Task: estimate the HSE06 result for RbMgCl3 (space group Pm-3m).
Answer: atomic volume 25.4 Å3/atom
Experimentally, RbMgCl3 (P63/mmc) has a volume of 25.54 Å³/atom (diffraction).

Task: estimate the AM05 result for gamma-CuBr (space group F-43m) (at 1 GPa).
Answer: atomic volume 21.6 Å3/atom
When CuBr (F-43m) at ambient pressure is measured, the volume is 23.03 Å³/atom (diffraction).

Q: What does GGA-PBEsol give for V2Nb4C3 (space group P-3m1)?
A: The atomic volume is 12.8 Å3/atom.

Q: What does AM05 give for Cu2ZnHfS2Te2 (space group Fmm2) (at 4 GPa)?
A: The atomic volume is 21.6 Å3/atom.